Computed values

With PBEsol+D3, we obtain for BSbO$_{4}$ in No. 181 a calculated lowest direct bandgap of 1.962 eV.
Calculations on Al$_{2}$Ga$_{2}$P$_{3}$As in No. 6 (at 1 GPa) with PET-MAD-S 1.6 (machine-learned potential) yield a mean atomic volume of 21 Å³/atom.
Calculations on NaLiCu$_{2}$Se$_{2}$ in No. 99 with PW91 yield a mean atomic volume of 18 Å³/atom.
With PET-MAD-S 1.6 (machine-learned potential), we obtain for WO$_{3}$ in No. 113 an energy relative to the Pm$\bar{3}$m phase of -40.53 meV atom⁻¹.
With DFT (PBE), we obtain for chalcopyrite ZnSnSb$_{2}$ a calculated E$_{gap}$ of 0.0 eV. Experimentally, it has a band gap of 0.4 eV (chalcopyrite).
Calculations on SnSi3O8 in C2/m (+4.5% shear strain between [100] and [010]) with MACE-MPA-0 (machine-learned potential) yield a strain energy of 10.12 meV atom⁻¹ and a shearing stress of 7.905 GPa.
Calculations on YGa$_{2}$ in No. 191 with DFT (PBE) yield a density of states N(E) averaged over approximately E$_{F}$ ± 0.2 eV of 0.440 states/eV per atom, a mean carrier speed at the Fermi energy of 6.258 10⁵ m/s, an isotropic shear modulus μ (Hill approximation) of 50.25 GPa, an E$_{VRH}$ of 122.4 GPa, a single-crystal elastic constant C11 of 168.1 GPa and a single-crystal elastic constant C12 of 50.25 GPa.
Calculations on Pb$_{3}$CrO$_{4}$F in No. 140 with PBE+U yield a largest on-site spin moment of 2.870 Bohr magnetons.
Calculations on SnWO5 in I4mm with r2SCAN meta-GGA yield a density ρ of 4.871 g/cm³, an average nearest-neighbour interatomic distance of 1.860 Å, an a-axis length of 5.297 Å, a c-axis lattice parameter of 9.294 Å and an avg. NN distance at the Sn site (5 neighbors) of 1.985 Å.
With DFT (PBE), we obtain for Pt3Zn in Pm-3m (on the lattice of Ag3Zn) a wavenumber of the lowest-lying optical phonon at the Brillouin zone centre (negative if imaginary) of 71.97 cm^-1.
Calculations on CeYCo$_{4}$Si$_{4}$ in No. 12 (-1% biaxial strain in the (001) plane) with DFT (PBE) yield a calculated E$_{gap}$ of 0.0 eV.
With HSE06@PBE, we obtain for InGaPAs in Pm (+2.4% biaxial strain in the (100) plane) a calculated E$_{gap}$ of 1.0 eV.
Calculations on CoPtPdNi in No. 6 (+1% biaxial strain in the (001) plane) with EAM (force field) yield a strain energy of 1.020 meV atom⁻¹ and an average in-plane stress (tensile positive) of 1.250 GPa.
With DFT-LDA, we obtain for an isolated sheet of W$_{2}$S$_{3}$Se (+4% uniaxial strain along a shortest lattice vector) (remark: doubtful) an ionization potential of 5.4 eV.
Calculations on TaNb$_{2}$WC$_{4}$ in No. 25 (+1.5% biaxial strain in the (001) plane) with DFT (PBEsol) yield a distance from carbon to the furthest atom in its first coordination sphere of 2.276 Å and a lattice strain perpendicular to the (001) planes of -0.883 %.
With r2SCAN meta-GGA, we obtain for a sheet of TiSe2 (on the lattice of TiS2) a work function φ of 5.3 eV.
With HSE03, we obtain for In$_{4}$PbI$_{6}$ in No. 55 a calculated E$_{gap}$ of 1.9 eV.
Calculations on KCdI$_{3}$ in No. 221 with r2SCAN meta-GGA yield a density ρ of 4.214 g/cm³, an average nearest-neighbour interatomic distance of 3.217 Å, an a-axis length of 5.941 Å and an avg. NN distance at the Cd site (6 neighbors) of 2.971 Å.
With PET-OMAD-S (machine-learned potential), we obtain for delta′-NbN (-3% biaxial strain in the (11-20) plane, other dimensions held) a strain energy of 43.80 meV atom⁻¹ and an average in-plane stress (tensile positive) of -24.08 GPa.
Calculations on Pb3GeSn2 in Cm with LAK yield a density of states N(E) averaged over approximately E$_{F}$ ± 0.2 eV of 0.200 states/eV per atom.
With rVV10+SOC, we obtain for ThGa in No. 166 (remark: doubtful: it relaxed to a cell whose proportions differ from the given one's by over 8%) an enthalpy of formation of -0.3 eV/atom.
With r2SCAN meta-GGA, we obtain for Ga2PAs in Cm (-3% biaxial strain in the (100) plane, other dimensions held) a calculated E$_{gap}$ of 1.3 eV. As measured, unstrained Ga2PAs (alloy, F-43m) has a band gap of 2.0 eV (300 K).
Calculations on La$_{2}$Cl$_{3}$I$_{3}$ in No. 38 (-0.75% uniaxial strain along [100]) with MACE-MPA-0+D3(BJ) (machine-learned potential) yield a mean atomic volume of 32 Å³/atom.
Calculations on TiWAl in P-6m2 with EAM (force field) yield a mean atomic volume of 18 Å³/atom.